With GGA-PBEsol, we obtain for orthorhombic Au2GaAlO4 [Pnnm] (remark: doubtful) a directionally averaged lattice thermal conductivity κ_L at 300 K of 20.94 W/m-K and a mean κ_lat of the monoisotopic crystal at T = 300 K of 21.05 W/m-K.
Calculations on zinc-blende MgSe [F-43m] with r²SCAN yield a directionally averaged lattice thermal conductivity κ_L at 300 K of 26.59 W/m-K and a mean κ_lat of the monoisotopic crystal at T = 300 K of 29.54 W/m-K.
With PET-MAD-S 1.6 (machine-learned potential), we obtain for orthorhombic ordered Ga0.75Al0.25As [Amm2] a directionally averaged lattice thermal conductivity κ_L at 300 K of 31.50 W/m-K and a mean κ_lat of the monoisotopic crystal at T = 300 K of 32.10 W/m-K.
Calculations on cubic ordered Al0.75In0.25N [P-43m] with PET-OMAD-S (machine-learned potential) yield a directionally averaged lattice thermal conductivity κ_L at 300 K of 88.22 W/m-K and a mean κ_lat of the monoisotopic crystal at T = 300 K of 88.79 W/m-K.
Calculations on wurtzite SiC (+4.5% shear deformation between [1-100] and [0001]) with PET-OMAD-S (machine-learned potential) yield a directionally averaged lattice thermal conductivity κ_L at 300 K of 458.9 W/m-K, a 300 K lattice thermal conductivity (LTC) transverse to the c axis of 489.6 W/m-K, a c-axis lattice thermal conductivity at 300 K of 397.4 W/m-K and a mean κ_lat of the monoisotopic crystal at T = 300 K of 516.9 W/m-K. In experiments on unstrained SiC (4H, P63mc), the thermal conductivity is 345 W/(m K) (single crystal, along c, 300 K, semi-insulating). In experiments on unstrained SiC (6H, P63mc), the thermal conductivity is 4.9 W/(cm K) (300 K). In experiments on unstrained SiC (α, P63mc), the thermal conductivity is 490 W/(m K) (in the basal plane).
With r²SCAN, we obtain for tetragonal SrVNO2 [P4mm] a directionally averaged lattice thermal conductivity κ_L at 300 K of 7.412 W/m-K, a 300 K lattice thermal conductivity (LTC) transverse to the c axis of 8.873 W/m-K and a mean κ_lat of the monoisotopic crystal at T = 300 K of 7.431 W/m-K.
With r²SCAN, we obtain for rhombohedral AuScS2 [R-3m] (remark: doubtful) a directionally averaged lattice thermal conductivity κ_L at 300 K of 7.739 W/m-K, a c-axis lattice thermal conductivity at 300 K of 9.263 W/m-K and a mean κ_lat of the monoisotopic crystal at T = 300 K of 7.756 W/m-K.
With PET-OMAD-S+D3(BJ) (machine-learned potential), we obtain for GaBAs2 [P3m1] a directionally averaged lattice thermal conductivity κ_L at 300 K of 37.84 W/m-K, a 300 K lattice thermal conductivity (LTC) transverse to the c axis of 42.14 W/m-K, a c-axis lattice thermal conductivity at 300 K of 29.24 W/m-K and a mean κ_lat of the monoisotopic crystal at T = 300 K of 38.51 W/m-K.
With PET-OMat-S+D3(BJ) (machine-learned potential), we obtain for quartz (SiO2) [P3221] ([0001] axis strained uniaxially by +1.5%) a directionally averaged lattice thermal conductivity κ_L at 300 K of 6.949 W/m-K, a 300 K lattice thermal conductivity (LTC) transverse to the c axis of 5.122 W/m-K, a c-axis lattice thermal conductivity at 300 K of 10.60 W/m-K and a mean κ_lat of the monoisotopic crystal at T = 300 K of 6.966 W/m-K. Experiment gives unstrained SiO2 (alpha-quartz, P3121) a thermal conductivity of 7.69 W/(m K) (polycrystal, 298 K). Experiment gives unstrained SiO2 (quartz, P3121) a thermal conductivity of 6.69 W/(m K) (single crystal, in the basal plane, approximate value) and a thermal conductivity of 11.1 W/(m K) (single crystal, along c, 311 K, natural mineral).
Calculations on tetragonal SiTe2 [I-42d] ([001] axis strained uniaxially by -0.8%) with PET-OMat-S (machine-learned potential) yield a directionally averaged lattice thermal conductivity κ_L at 300 K of 1.724 W/m-K, a 300 K lattice thermal conductivity (LTC) transverse to the c axis of 1.710 W/m-K, a c-axis lattice thermal conductivity at 300 K of 1.753 W/m-K and a mean κ_lat of the monoisotopic crystal at T = 300 K of 1.765 W/m-K.
Calculations on HgZnTe2 [P-4m2] (-1.5% biaxial strain in the (001) plane) with r²SCAN yield a directionally averaged lattice thermal conductivity κ_L at 300 K of 1.819 W/m-K, a 300 K lattice thermal conductivity (LTC) transverse to the c axis of 2.030 W/m-K, a c-axis lattice thermal conductivity at 300 K of 1.397 W/m-K and a mean κ_lat of the monoisotopic crystal at T = 300 K of 1.835 W/m-K.
With PET-OMat-S+D3(BJ) (machine-learned potential), we obtain for chalcopyrite ZnSnP2 a directionally averaged lattice thermal conductivity κ_L at 300 K of 39.35 W/m-K, a 300 K lattice thermal conductivity (LTC) transverse to the c axis of 39.27 W/m-K, a c-axis lattice thermal conductivity at 300 K of 39.51 W/m-K and a mean κ_lat of the monoisotopic crystal at T = 300 K of 45.54 W/m-K. When it is measured, the thermal conductivity is 4.2 W/(m K) (polycrystal, 300 K, flash thermal diffusivity).
With PET-OMat-S+D3(BJ) (machine-learned potential), we obtain for rhombohedral InAl4PAs4 [R3m] ((0001) biaxial strain, ε = +2%) a directionally averaged lattice thermal conductivity κ_L at 300 K of 18.17 W/m-K, a 300 K lattice thermal conductivity (LTC) transverse to the c axis of 23.46 W/m-K and a mean κ_lat of the monoisotopic crystal at T = 300 K of 18.18 W/m-K.
With PET-MAD-S 1.6 (machine-learned potential), we obtain for wurtzite GaN [P63mc] (-1.2% uniaxial strain along [1-100]) a directionally averaged lattice thermal conductivity κ_L at 300 K of 223.4 W/m-K, a 300 K lattice thermal conductivity (LTC) transverse to the c axis of 223.1 W/m-K, a c-axis lattice thermal conductivity at 300 K of 224.1 W/m-K and a mean κ_lat of the monoisotopic crystal at T = 300 K of 303.3 W/m-K. As measured, GaN (P63mc) has a thermal conductivity of 2 W/(cm K) (single crystal, 1e+18 carriers per cm³, in the basal plane, 298 K, n-type, laser flash). As measured, unstrained GaN (P63mc) has a thermal conductivity of 200 W/(m K) (along c). As measured, unstrained GaN (wurtzite, P63mc) has a thermal conductivity of 2.3 W/(cm K) (298 K).
With PET-MAD-S 1.6+D3(BJ) (machine-learned potential), we obtain for rhombohedral GaAlO3 [R3m] (P = 2 GPa) a directionally averaged lattice thermal conductivity κ_L at 300 K of 6.768 W/m-K, a 300 K lattice thermal conductivity (LTC) transverse to the c axis of 5.998 W/m-K, a c-axis lattice thermal conductivity at 300 K of 8.308 W/m-K and a mean κ_lat of the monoisotopic crystal at T = 300 K of 6.793 W/m-K.
Calculations on InGaN2 [R-3m] (at 6 GPa) with r²SCAN yield a directionally averaged lattice thermal conductivity κ_L at 300 K of 9.764 W/m-K, a 300 K lattice thermal conductivity (LTC) transverse to the c axis of 8.922 W/m-K, a c-axis lattice thermal conductivity at 300 K of 11.45 W/m-K and a mean κ_lat of the monoisotopic crystal at T = 300 K of 9.793 W/m-K.
Calculations on monoclinic PbTiO3 [P21/m] with r²SCAN (remark: doubtful) yield a directionally averaged lattice thermal conductivity κ_L at 300 K of 2.551 W/m-K and a mean κ_lat of the monoisotopic crystal at T = 300 K of 2.555 W/m-K. In experiments on PbTiO3 (P4mm), the thermal conductivity is 2 W/(m K) (single crystal).
Calculations on rhombohedral ordered GaAs0.4Sb0.6 [R3m] with PET-OMAD-S (machine-learned potential) yield a directionally averaged lattice thermal conductivity κ_L at 300 K of 15.07 W/m-K, a 300 K lattice thermal conductivity (LTC) transverse to the c axis of 16.27 W/m-K, a c-axis lattice thermal conductivity at 300 K of 12.67 W/m-K and a mean κ_lat of the monoisotopic crystal at T = 300 K of 15.31 W/m-K.
With PET-OMat-S (machine-learned potential), we obtain for kesterite Cu2ZnSnS4 a directionally averaged lattice thermal conductivity κ_L at 300 K of 7.754 W/m-K, a 300 K lattice thermal conductivity (LTC) transverse to the c axis of 7.829 W/m-K, a c-axis lattice thermal conductivity at 300 K of 7.604 W/m-K and a mean κ_lat of the monoisotopic crystal at T = 300 K of 7.829 W/m-K. Experiment gives it a thermal conductivity of 5.1 W/(m K) (single crystal, 295 K, 3-omega method) and a thermal conductivity of 4.72 W/(m K) (300 K).
Calculations on half-Heusler LuNiSb with r²SCAN yield a directionally averaged lattice thermal conductivity κ_L at 300 K of 11.15 W/m-K and a mean κ_lat of the monoisotopic crystal at T = 300 K of 11.40 W/m-K. In experiments on it, the thermal conductivity is 5.9 W/(m K) (polycrystal, 300 K, less the electrons' part, laser flash).
Calculations on orthorhombic ordered ZnS0.25Te0.75 [Pmm2] with PET-MAD-S 1.6 (machine-learned potential) yield a directionally averaged lattice thermal conductivity κ_L at 300 K of 11.39 W/m-K and a mean κ_lat of the monoisotopic crystal at T = 300 K of 11.82 W/m-K.
Calculations on tetragonal ordered Mg0.8Zn0.2O [I4/mmm] with r²SCAN yield a directionally averaged lattice thermal conductivity κ_L at 300 K of 22.23 W/m-K, a 300 K lattice thermal conductivity (LTC) transverse to the c axis of 24.93 W/m-K and a mean κ_lat of the monoisotopic crystal at T = 300 K of 23.29 W/m-K.
Calculations on wurtzite BeO ((10-10) biaxial strain, ε = +1%) with PET-OMAD-S+D3(BJ) (machine-learned potential) yield a directionally averaged lattice thermal conductivity κ_L at 300 K of 350.1 W/m-K, a 300 K lattice thermal conductivity (LTC) transverse to the c axis of 354.1 W/m-K, a c-axis lattice thermal conductivity at 300 K of 341.9 W/m-K and a mean κ_lat of the monoisotopic crystal at T = 300 K of 357.3 W/m-K. Experiment gives unstrained BeO (P63mc) a thermal conductivity of 209 W/(m K) (311 K) and a thermal conductivity of 370 W/(m K) (300 K). Experiment gives unstrained BeO (bromellite, P63mc) a thermal conductivity of 370 W/(m K) (in the basal plane).
Calculations on wurtzite MgTe [P63mc] with GGA-PBEsol (remark: doubtful) yield a directionally averaged lattice thermal conductivity κ_L at 300 K of 8.362 W/m-K, a 300 K lattice thermal conductivity (LTC) transverse to the c axis of 7.895 W/m-K, a c-axis lattice thermal conductivity at 300 K of 9.295 W/m-K and a mean κ_lat of the monoisotopic crystal at T = 300 K of 8.594 W/m-K.
Calculations on cubic C [Fd-3m] ((110) biaxial strain, ε = -1.2%) with PET-OMAD-S (machine-learned potential) yield a directionally averaged lattice thermal conductivity κ_L at 300 K of 2245 W/m-K and a mean κ_lat of the monoisotopic crystal at T = 300 K of 2948 W/m-K. When unstrained C (diamond, Fd-3m) is measured, the thermal conductivity is 2000 W/(m K).
With PET-MAD-S 1.6 (machine-learned potential), we obtain for SiGe [Pmm2] a directionally averaged lattice thermal conductivity κ_L at 300 K of 59.04 W/m-K and a mean κ_lat of the monoisotopic crystal at T = 300 K of 68.15 W/m-K.
Calculations on orthorhombic ordered AlAs0.75Sb0.25 [Pmm2] ((001) biaxial strain, ε = -0.5%) with PET-OMAD-S (machine-learned potential) yield a directionally averaged lattice thermal conductivity κ_L at 300 K of 34.68 W/m-K and a mean κ_lat of the monoisotopic crystal at T = 300 K of 35.02 W/m-K.
With PET-OMat-S (machine-learned potential), we obtain for rutile HfO2 ((001) biaxial strain, ε = +1%) a directionally averaged lattice thermal conductivity κ_L at 300 K of 19.61 W/m-K, a 300 K lattice thermal conductivity (LTC) transverse to the c axis of 16.21 W/m-K, a c-axis lattice thermal conductivity at 300 K of 26.40 W/m-K and a mean κ_lat of the monoisotopic crystal at T = 300 K of 19.71 W/m-K. In the lab, unstrained HfO2 (monoclinic, P21/c) shows a thermal conductivity of 1.14 W/(m K). In the lab, unstrained HfO2 (phase not stated) shows a thermal conductivity of 1.14 W/(m K) (298 to 698 K).
Calculations on zinc-blende CdO with r²SCAN yield a directionally averaged lattice thermal conductivity κ_L at 300 K of 16.52 W/m-K and a mean κ_lat of the monoisotopic crystal at T = 300 K of 17.15 W/m-K.
Calculations on Cd2SeS [P-4m2] (1 + 1 superlattice) with PET-OMat-S (machine-learned potential) yield a directionally averaged lattice thermal conductivity κ_L at 300 K of 11.20 W/m-K, a 300 K lattice thermal conductivity (LTC) transverse to the c axis of 11.28 W/m-K, a c-axis lattice thermal conductivity at 300 K of 11.02 W/m-K and a mean κ_lat of the monoisotopic crystal at T = 300 K of 11.56 W/m-K.
With PET-OMAD-S (machine-learned potential), we obtain for ScAlN2 [R-3m] (-2.4% uniaxial strain along [11-20]) a directionally averaged lattice thermal conductivity κ_L at 300 K of 26.28 W/m-K, a 300 K lattice thermal conductivity (LTC) transverse to the c axis of 27.13 W/m-K, a c-axis lattice thermal conductivity at 300 K of 24.58 W/m-K and a mean κ_lat of the monoisotopic crystal at T = 300 K of 26.29 W/m-K.
Calculations on In2SbBi [I-42d] with PET-MAD-S 1.6 (machine-learned potential) yield a directionally averaged lattice thermal conductivity κ_L at 300 K of 7.315 W/m-K, a 300 K lattice thermal conductivity (LTC) transverse to the c axis of 7.343 W/m-K, a c-axis lattice thermal conductivity at 300 K of 7.257 W/m-K and a mean κ_lat of the monoisotopic crystal at T = 300 K of 7.324 W/m-K.